First-principles data

V<sub>5</sub>Pb (Cmmm, no. 65) was studied in r2SCAN meta-GGA, where its near-Fermi-level density of states (DOS, window half-width ≈ 0.2 eV) equals 0.862 states/eV per atom.

Within DFT (PBEsol), Mo<sub>4</sub>AlPt<sub>3</sub> (Amm2, no. 38) is found to have a V/N of 14.9 Å³/atom.

bismuth sulfochloride (P3m1, no. 156) was studied in r2SCAN+D3(BJ), where its V/N equals 28.1 Å³/atom. In the lab, BiSCl (Pnma) shows a volume of 25.79 Å³/atom (diffraction).

MgCdSSe (P3m1, no. 156) (biaxially strained by +3% in the (0001) plane) was studied in PET-MAD-S 1.6+D3(BJ) (machine-learned potential), where its strain energy per atom equals 11.64 meV per atom and its average in-plane stress (σ<sub>xx</sub> + σ<sub>yy</sub>)/2 (tensile > 0) equals 2.397 GPa.

CaMgSn (P6<sub>3</sub>mc, no. 186) was studied in DFT (PBEsol), where its E<sub>f</sub> equals -0.57 eV per atom.

Within RS-DDH, 3R-tungsten diselenide is found to have a calculated E<sub>gap</sub> of 1.43 eV. In experiments on WSe2 (2H, P63/mmc), the band gap is 1.2 eV.

Within DFT-LDA, ZnSnSeO<sub>6</sub> (P312, no. 149) is found to have an elastic tensor component C<sub>33</sub> of 196.7 GPa, an elastic tensor component C<sub>44</sub> of 29.48 GPa, a Poisson's ratio ν<sub>H</sub> in the Hill approximation of 0.353, a longitudinal wave velocity of the polycrystalline aggregate of 5.949 km/s, a polycrystalline shear wave velocity of 2.836 km/s and a θ<sub>D</sub> from the mean sound velocity of 432.3 K.

ZnAlBiS (R3m, no. 160) was studied in DFT (PBEsol), where its wavenumber of the lowest-lying optical phonon at the Brillouin zone centre (negative if imaginary) equals 42.95 1/cm.

Within mTASK, NaLiTe (F-43m) is found to have a hole effective mass m<sub>h</sub>* harmonically averaged over directions of 0.860 m0.

dihafnium sulfide (P6<sub>3</sub>/mmc, no. 194) (uniaxial strain ε = +1.2% along [11-20]) was studied in DFT-LDA, where its strain energy per atom equals 1.050 meV per atom and its axial stress under uniaxial loading (tensile positive) equals 1.850 GPa.

Within HSE06 hybrid DFT, CdBeZn<sub>2</sub>S<sub>4</sub> (P3m1, no. 156) (under +2.25% shear between [1-100] and [0001]) is found to have a calculated E<sub>gap</sub> of 2.94 eV.

Within PBEsol+DMFT, CaCuMnGe<sub>2</sub> (I-4m2, no. 119) is found to have a maximum long-time d-shell magnetic moment in the paramagnetic phase of 3.247 Bohr magnetons and a maximum equal-time d-shell moment of 3.446 Bohr magnetons.

AgCuAl2O4 (P-6m2) (+1% biaxial strain in the (0001) plane) was studied in r2SCAN0, where its calculated E<sub>gap</sub> equals 3.36 eV.

Within DFT (PBEsol), VCuAl (I4mm, no. 107) is found to have a θ<sub>D</sub> from the mean sound velocity of 496.1 K.

Within DFT-LDA, CaMg<sub>5</sub>N<sub>2</sub>Bi<sub>2</sub> (I4/mmm, no. 139) is found to have an E<sub>f</sub> of -0.78 eV per atom.

Within vdW-DF-C09, half-Heusler TiIrAs (biaxially strained by +0.5% in the (001) plane) is found to have a V/N of 17.2 Å³/atom.

Within DFT (PBEsol), MgPb<sub>2</sub>S<sub>2</sub>Se (Immm, no. 71) is found to have a calculated E<sub>gap</sub> of 0.38 eV.

Ga<sub>3</sub>AlAs<sub>2</sub>Sb<sub>2</sub> (Pmm2, no. 25) (biaxially strained by +1.6% in the (100) plane) was studied in HSE06 hybrid DFT, where its wavenumber of the lowest-lying optical phonon at the Brillouin zone centre (negative if imaginary) equals 55.66 1/cm.

Within optB88-vdW, CaLu<sub>2</sub>Ru (P4/mmm, no. 123) is found to have a near-Fermi-level density of states (DOS, window half-width ≈ 0.2 eV) of 0.652 states/eV per atom.

Within r2SCAN+rVV10, Sc<sub>2</sub>PbTiO<sub>6</sub> (R3, no. 146) (biaxially strained by +1.2% in the (0001) plane) is found to have a V/N of 12.5 Å³/atom.

Within DFT (PBEsol), Ru<sub>2</sub>GeZn (P4/mmm, no. 123) (remark: without LO-TO splitting) is found to have a highest Γ-point phonon frequency of 228 1/cm.

Within DFT (PBEsol), BaNi3 (R-3m) (+1% uniaxial strain along [0001]) is found to have a V/N of 18.8 Å³/atom.

In<sub>3</sub>Al<sub>2</sub>As<sub>5</sub> (I-4m2, no. 119) (in the unit cell of In<sub>3</sub>Al<sub>2</sub>P<sub>5</sub>) was studied in HSE06 hybrid DFT, where its calculated minimum direct band gap equals 1.630 eV.

Within r2SCAN meta-GGA, In2B3N5 (I-4m2) (at 2 GPa) (remark: doubtful: two programs disagree under PBEsol) is found to have an average high-frequency dielectric constant of 7.010 and a directionally averaged long-wavelength refractive index of 2.647.

Within DFT (PBEsol), TiV<sub>2</sub>RuN<sub>2</sub> (Imm2, no. 44) (remark: doubtful) is found to have an electron-phonon coupling constant λ of 0.341 and a mean free path of electrons at room temperature of 3.037 nm.

Within GFN1-xTB (tight binding), Pb<sub>6</sub>CdSe<sub>7</sub> (I4/mmm, no. 139) is found to have a wavenumber of the lowest-lying optical phonon at the Brillouin zone centre (negative if imaginary) of 14.34 1/cm.

InVO4 (Pnc2) was studied in DFT (PBEsol), where its E<sub>f</sub> equals -2.04 eV per atom.

HfNbInAl (P4mm) was studied in r2SCAN meta-GGA (remark: doubtful), where its ħω_p,c equals 3.373 eV and its product of resistivity and electron mean free path along the c direction equals 28.45 10⁻¹⁶ Ω m².

Within evGW@r2SCAN, Ga<sub>2</sub>AlBP<sub>4</sub> (P-42m, no. 111) is found to have a calculated E<sub>gap</sub> of 1.92 eV.

Within HSE06 hybrid DFT, GaIn<sub>3</sub>As<sub>4</sub> (Pmn2<sub>1</sub>, no. 31) is found to have a calculated minimum direct band gap of 0.577 eV. Measurements on GaIn3As4 (alloy, F-43m) find a band gap of 0.57 eV (13 K, photoluminescence).

ScGeTe3 (P-31m) (on the lattice of ScSiTe3) was studied in HSE06+D3(BJ) (remark: without LO-TO splitting), where its highest Γ-point phonon frequency equals 316 1/cm.

Within DFT (PBEsol), Y<sub>3</sub>ScHf<sub>4</sub>Ag<sub>4</sub> (Cm, no. 8) is found to have an E<sub>f</sub> of -0.13 eV per atom.